DFT results

SevenNet-0 (machine-learned potential) predicts that ordered W₀.₅Mo₀.₅Co₃ [P6̄m2] has a formation energy per atom of -0.14 eV atom⁻¹. HSE06 predicts that cubic double perovskite Cs₂AgInBr₆ (pressurized to 1.5 GPa) has a theoretical E_gap of 1.13 eV. Measurements on Cs2AgInBr6 (Fm-3m) at ambient pressure find an optical gap of 2.36 eV (powder, diffuse reflectance). revPBE predicts that Ag₂AuBi [F4̄3m] (remark: doubtful: the k-mesh, or the interpolation on it, may be too coarse) has a D(E) averaged from about 0.2 eV below to about 0.2 eV above EF of 0.492 states/eV per atom and a mean Fermi speed of 6.868 10⁵ m/s. rev-vdW-DF2 gives WNbS₂Te₂ [P3m1] (uniaxially strained by -1% along [112̄0]) a mean atomic volume of 22.7 Å3/atom. LDA predicts that FePS3 [C2/m] has a net spin moment of 0.78 μB per atom. HSE06@PBE gives a 2D sheet of MoW₃Se₆Te₂ (-1% in-plane uniaxial strain perpendicular to the shortest lattice vector) a theoretical lowest direct bandgap of 1.843 eV. PBE0 gives SrPbSn₂O₆ [Amm2] a theoretical lowest direct bandgap of 4.231 eV. PBEsol predicts that La₃ScO₆ [R3] (+1.6% (0001) biaxial strain, out-of-plane dimension fixed) has a mean nearest-neighbour distance of 2.241 angstrom, a shortest La–X distance (X in the first shell) of 2.344 angstrom and a first-shell La bond distance (max.) of 2.558 angstrom. PET-OMat-S+D3(BJ) (machine-learned potential) predicts that ordered InP₀.₅As₀.₅ [F4̄3m] (-2.4% (001) biaxial strain, out-of-plane dimension fixed) has a strain energy of 13.35 meV atom⁻¹ and a mean in-plane stress σ∥ (positive = tensile) of -3.455 GPa. PBE+U gives EuClI [Pnma] a formation energy per atom of -2.39 eV atom⁻¹. PBE gives TiW [Cmmm] ((001) biaxial strain, ε = -2%) a D(E) averaged from about 0.2 eV below to about 0.2 eV above EF of 1.400 states/eV per atom and a mean Fermi speed of 4.109 10⁵ m/s. PBE predicts that Sn₂GeSiO₈ [P2/m] has a unit-cell edge length a of 4.592 angstrom, a length of lattice vector b of 3.031 angstrom, a lattice parameter c of 9.200 angstrom, a theoretical density of 6.046 g/cm³, a mean nearest-neighbour distance of 1.901 angstrom and an interaxial angle β in the conventional cell of 91.34 deg. PW91 predicts that CdSc₂O₄ [Fd3̄m] has a formation energy per atom of -2.90 eV atom⁻¹. PBE gives GeSi5 [Pmma] (at 1.5 GPa) a unit-cell edge length a of 11.65 angstrom, a length of lattice vector b of 3.882 angstrom, a lattice parameter c of 5.481 angstrom, a theoretical density of 2.854 g/cm³, a mean nearest-neighbour distance of 2.364 angstrom and a shortest Ge–X distance (X in the first shell) of 2.402 angstrom. PBE predicts that InGaZnO₄ [R3m] ((0001) biaxial strain, ε = +2%) has a CBM effective mass of 0.17 m₀. In the lab, unstrained InGaZnO4 (amorphous) shows an electron mass of 0.34 m_e. rigid-ion Morse (force field) predicts that ordered Mg₀.₈₇₅Zn₀.₁₂₅O [Cmmm] (uniaxially strained by -0.75% along [100]) has a mean atomic volume of 9.4 Å3/atom. r2SCAN predicts that AgInTe₂ [P4̄m2] has a G_VRH of 14.19 GPa, a polycrystalline Young's modulus (Hill) of 38.17 GPa, a total-energy difference E − E_I4̄2d of 9.66 meV atom⁻¹, a Poisson's ratio (Hill) of 0.344 and a speed of sound (shear waves, polycrystal) of 1.560 km/s. Experiment gives AgInTe2 (diamond-like, I-42d) a transverse speed of sound of 1.516 km/s (ceramic, ultrasonic resonance interference). PBE gives a 2D sheet of HfSnS₂Se₂ (biaxial in-plane strain ε = +1.5%) a mean nearest-neighbour distance of 2.591 angstrom, a distance between the outermost atomic planes of 3.042 angstrom, a shortest S–X distance (X in the first shell) of 2.496 angstrom and a first-shell S bond distance (max.) of 2.920 angstrom. PBEsol predicts that Tl₂AuCuO₂ [C2/m] has a formation energy per atom of -0.37 eV atom⁻¹. r2SCAN predicts that ordered MnSe₀.₅Te₀.₅ [P6̄m2] (+1.6% (0001) biaxial strain, out-of-plane dimension fixed) has a net spin moment of 0.00 μB per atom. SevenNet-l3i5 (machine-learned potential) predicts that VFeIrGe [F-43m] (remark: not the ground state) has a formation energy per atom of -0.23 eV atom⁻¹. rev-vdW-DF2 gives VGe2Sb [P3m1] (at 6 GPa) a D(E) averaged from about 0.4 eV below to about 0.4 eV above EF of 0.732 states/eV per atom. r2SCAN gives Sr₂PbSnO₆ [Fm3̄m] a mean atomic volume of 14.3 Å3/atom. MACE-MPA-0 (machine-learned potential) predicts that MnCoPtPd [Pmmm] has a G_VRH of 80.62 GPa, a polycrystalline Young's modulus (Hill) of 209.9 GPa, a Poisson's ratio (Hill) of 0.302, a longitudinal acoustic velocity (polycrystalline average) of 4.822 km/s, a speed of sound (shear waves, polycrystal) of 2.570 km/s and a Debye temperature derived from elastic moduli of 353.6 K.